B3O6Sc (P63/m) | r2SCAN meta-GGA | mean atomic volume 12.9 Å³/atom
BEuGaO4 (P63) | r2SCAN meta-GGA | mean atomic volume 12.0 Å³/atom
BaSrPdTeO6 (I-4) | r2SCAN meta-GGA | mean atomic volume 13.9 Å³/atom
BaCdN12 (I-42m) | r2SCAN meta-GGA | mean atomic volume 23.9 Å³/atom
NOU (Pnma) | r2SCAN meta-GGA | mean atomic volume 12.1 Å³/atom
HfCoH6 (hafnium cobalt hydride) (C2/m) | r2SCAN meta-GGA | mean atomic volume 6.7 Å³/atom
Cs2MnCl5 (cesium manganese chloride) (P4/mmm) | r²SCAN+U | mean atomic volume 33.9 Å³/atom
H3La2O2Pd (C2/m) | r2SCAN meta-GGA | mean atomic volume 13.6 Å³/atom
Sc2Zn3Al intermetallic (R-3m) | DFT (PBE) | mean atomic volume 17.2 Å³/atom
Cl8Cs3Fe3O2 (Imm2) | r²SCAN+U | mean atomic volume 37.0 Å³/atom
calcium bromide iodide (I4/m) | DFT (PBE) | mean atomic volume 43.1 Å³/atom
CsTaI6 (cesium tantalum iodide) (R-3m) | r²SCAN+rVV10 | mean atomic volume 47.5 Å³/atom
silicon(IV) oxide (Immm) | r2SCAN meta-GGA | mean atomic volume 22.3 Å³/atom; vs measured: SiO2 (P3221): volume 13.03 Å³/atom (diffraction)
Na3RhH4 (sodium rhodium hydride) (I4/mmm) | PBE0 | mean atomic volume 12.1 Å³/atom
AgAuIn2Se4 (silver gold indium selenide) (Pc) | r²SCAN+rVV10 | mean atomic volume 27.2 Å³/atom
β-thulium pyrosilicate | r2SCAN meta-GGA | mean atomic volume 12.6 Å³/atom; vs measured: volume 12.69 Å³/atom (293 K, diffraction)